Simulation summary

SnF4 in I4/mmm; PET-OMATPES (a learned potential that was trained on r2SCAN), at its own relaxed structure and not DFT's; atomic volume 12.9 A^3/atom [experimental value: volume 13.01 Å³/atom (diffraction)]